| Compound | Symmetry | Case | Method | Remark | Result | experiment |
|---|---|---|---|---|---|---|
| Hf3NbCN3 | Pmmm | - | HSE06 | - | lowest zone-center optical phonon frequency (negative if imaginary) 99.13 cm-1 | - |
| W4Se5Te3 | P3m1 | +3% uniaxial strain along [1-100], other dimensions held | r²SCAN+rVV10 | - | computed electronic band gap 0.32 eV | - |
| Zn2Mg3Te5 | I-4m2 | - | r2SCAN | - | E_form -0.84 eV atom⁻¹ | - |
| La₂CuAl₃ | P3m1, #156 | - | HSE06 | - | computed electronic band gap 0.00 eV | - |
| Ge₂PtS₂Te | P3m1, #156 | - | r2SCAN | - | E_form -0.04 eV atom⁻¹ | - |
| Ni₄InAl₃ | P4/mmm, #123 | - | HISS | - | electronic DOS in a window of about ±0.2 eV centered on the Fermi energy 0.259 states/eV per atom | - |
| L21 CrFe₂Ga | - | - | PET-OMat-S (machine-learned potential) | - | cell volume per atom 11.4 Å3/atom | volume 12.35 Å³/atom (diffraction) |
| CuSnBi | F4̄3m, #216 | 3 GPa | SG4 | without LO-TO splitting | top zone-centre optical mode 131 cm-1 | - |
| Ca3SnTe4 | Pm-3m | - | PET-OMAD-S (machine-learned potential) | - | shear modulus (VRH average) 24.65 GPa; polycrystalline Young's modulus (Hill) 61.95 GPa; ω_max(Γ) of the simulation cell 173.3 cm-1; Poisson's ratio (Voigt–Reuss–Hill average) 0.257; polycrystalline P-wave velocity 3.885 km s⁻¹; speed of sound (shear waves, polycrystal) 2.223 km s⁻¹ | - |
| Fr₂NaInF₆ | Fm3̄m, #225 | - | HSE06 | - | computed smallest valence-to-conduction band gap at the same k-point 7.266 eV | - |
| Cu₄ZnAl | C2/m, #12 | -0.75% (100) biaxial strain | LDA | - | computed electronic band gap 0.00 eV | - |
| Ga₃PSb₂ | P3m1, #156 | - | mBEEF | doubtful: the cell may not be fully relaxed | cell volume per atom 25.8 Å3/atom | - |